DFT results

Task: estimate the HSE06@PBE result for rhombohedral LaLuAl$_{2}$O$_{6}$ [R32, #155] (-2.4% biaxial strain in the (0001) plane).
Answer: theoretical smallest direct gap 6.772 eV

Task: estimate the r2SCAN result for monoclinic ZrMoS$_{5}$ [Pm, #6] (at 6 GPa) (remark: doubtful).
Answer: density of states within about 0.2 eV of the Fermi level 0.105 states/eV per atom

Task: estimate the MACE-MPA-0 (machine-learned potential) result for BiFe2AlO6 [R3] (remark: without LO-TO splitting).
Answer: top optical phonon 579 cm-1

In the lab, GaP (F-43m) shows a volume of 20.24 Å³/atom (diffraction).
Q: What does rSCAN give for zinc-blende gallium(III) phosphide [F$\bar{4}$3m, #216]?
A: The volume is 20.5 Å³/atom.